tantalum niobium nitride (TaNbN₂) (P6̄m2) was studied in DFT (PBEsol), where its cell parameter a equals 2.951 Å, its cell parameter along the c axis equals 5.527 Å, its density equals 12.03 g/cc, its mean NN distance equals 2.193 Å, its minimum distance from Ta to its nearest neighbors equals 2.192 Å and its distance from tantalum to the furthest atom in its first coordination sphere equals 2.192 Å. ruthenium cobalt vanadium silicide (RuCoVSi₆) (I4mm) was studied in MACE-MPA-0 (machine-learned potential), where its E_f equals -0.3 eV/atom. Within revPBE, CsRb3Se6 (Cm) (-4.5% biaxial strain in the (001) plane) is found to have a directional harmonic mean hole mass ⟨1/m_h*⟩⁻¹ of 1.462 m_0. Within DFT (PBE), a 2D form of GeSSe is found to have a cell parameter a of 3.540 Å, a mean NN distance of 2.495 Å and a geometric thickness (center to center of the outermost atoms) of 2.909 Å. Within MACE-MPA-0 (machine-learned potential), sodium lithium manganese sulfide (NaLiMn₂S₄) (Pm) is found to have a softest optical mode frequency at q = 0 (negative if unstable) of 34.99 cm-1. MnFeNi2 (I-4m2) (+1.5% uniaxial strain along [100]) was studied in PET-OMat-S (machine-learned potential) (remark: not the ground state), where its atomic volume equals 11 A^3/atom. Within SCAN, D03 GaFe₃ (remark: doubtful) is found to have an atomic volume of 12 A^3/atom. As measured, GaFe3 (Pm-3m) has a volume of 12.67 Å³/atom (diffraction). BAl₅As₆ (Pmm2) was studied in vdW-DF-C09, where its directional harmonic mean hole mass ⟨1/m_h*⟩⁻¹ equals 0.221 m_0. MgZnW2O8 (P2) was studied in MACE-MPA-0 (machine-learned potential), where its Voigt–Reuss–Hill shear modulus equals 60.25 GPa and its E_Hill equals 156.7 GPa. Sr2RuTaO6 (P4/mmm) was studied in DFT (PBEsol), where its atomic volume equals 13 A^3/atom. Within r2SCAN meta-GGA, cobalt nickel silicide (Co₂NiSi₆) (I4/mmm) (-2.4% biaxial strain in the (001) plane) is found to have an average DOS within approximately ±0.2 eV of the Fermi level of 0.232 states/eV per atom, an energy relative to the unstrained structure of 11.10 meV atom⁻¹ and an average of the two in-plane principal stresses (tension taken as positive) of -6.079 GPa. Within Stillinger-Weber (force field), cadmium zinc sulfide (CdZn₄S₅) (R3m) (+1% uniaxial strain along [0001]) is found to have an energy relative to the unstrained structure of 0.544 meV atom⁻¹ and a uniaxial stress (+ tensile, − compressive) of 0.831 GPa. Within PET-OMAD-S (machine-learned potential), Ga₃NPAs (P3m1) (on the lattice of Al3NPAs) is found to have a Voigt–Reuss–Hill shear modulus of 42.93 GPa, an E_Hill of 111.9 GPa, a c11 of 151.3 GPa, a c12 of 66.66 GPa, a c13 of 55.24 GPa and a c33 of 201.4 GPa. Within PBE0@PBE, Al₂AsP (P4̄m2) (+1.5% uniaxial strain along [001]) is found to have a calculated minimum vertical band gap of 2.794 eV. Within DFT (PBEsol), In2GeSiO7 (Cm) (-2.25% biaxial strain in the (001) plane) is found to have a cell parameter a of 6.451 Å, a lattice constant b of 8.573 Å, a cell parameter along the c axis of 4.938 Å, a density of 5.474 g/cc, a mean NN distance of 1.761 Å and a minimum distance from In to its nearest neighbors of 2.075 Å. Within RPBE, titanium hafnium tantalum oxide (TiHf₂TaO₈) (P2) is found to have a maximum spin magnetic moment on a single atom of 0.678 μ_B. KBH8O7 (P-1) was studied in MACE-MPA-0+D3(BJ) (machine-learned potential), where its incompressibility equals 21 GPa. indium lead phosphide (In₂PbP₂) (Cmcm) was studied in DFT (PBEsol) (remark: doubtful: the k-mesh, or the interpolation on it, may be too coarse), where its average DOS within approximately ±0.2 eV of the Fermi level equals 0.298 states/eV per atom. indium gallium aluminum phosphide (InGa₂Al₂P₅) (Cm) was studied in PET-MAD-S 1.6+D3(BJ) (machine-learned potential), where its E_f equals -0.6 eV/atom. GeYSb3Te7 (P3m1) was studied in DFT-LDA, where its atomic volume equals 31 A^3/atom. SrPbAsBr (Pmm2) was studied in PBE+D3+SOC, where its directional harmonic mean hole mass ⟨1/m_h*⟩⁻¹ equals 0.737 m_0. intermetallic TaNb₂Mo₃Co₇ (R3m) was studied in DFT (PBE) (remark: doubtful: it includes the strain energy of another functional's geometry), where its E_f equals -0.1 eV/atom. Within revPBE, wurtzite boron nitride (+1.6% biaxial strain in the (10-10) plane, other dimensions held) is found to have an energy relative to the unstrained structure of 9.662 meV atom⁻¹ and an average of the two in-plane principal stresses (tension taken as positive) of 15.43 GPa. Pt2Ni2Ga3Al3 (Pm) (+3% biaxial strain in the (001) plane) was studied in r2SCAN meta-GGA, where its average DOS within approximately ±0.2 eV of the Fermi level equals 0.217 states/eV per atom.